Ga₂AlN₃ in Cm, no. 8, Cm order with 50% unlike pairs
functional: HSE06@PBE
computed smallest direct gap: 3.938 eV
experiment: Ga2AlN3 (alloy, P63mc): band gap = 4.09 eV (film, photoluminescence peak)

delafossite copper gallium oxide in R3̄m, no. 166, +1.5% uniaxial strain along [11-20], other dimensions held
functional: TASK
computed smallest direct gap: 2.484 eV
experiment: unstrained CuGaO2 (Pna21): band gap = 1.47 eV (powder, diffuse reflectance absorption edge)

C₂H₄Bi₄ in Cc, no. 9
functional: B3LYP
computed smallest direct gap: 1.549 eV

C₁₄H₁₂N₂S₄ in P1̄, no. 2
functional: HISS
computed smallest direct gap: 1.983 eV

C₁₄H₁₄Cl₂N₂OCd in P1̄, no. 2
functional: M06-2X
computed smallest direct gap: 5.314 eV

Bi2RuTiO6 in R-3m
functional: HSEsol
computed smallest direct gap: 0.636 eV

Sn₃P₄ in P4̄3m, no. 215, +1.6% biaxial strain in the (111) plane
functional: DD-RSH-CAM
computed smallest direct gap: 1.269 eV
median energy of the optical transitions: 4.043 eV

tetragonal CHN, at 2 GPa
functional: vdW-DF-cx
computed smallest direct gap: 5.722 eV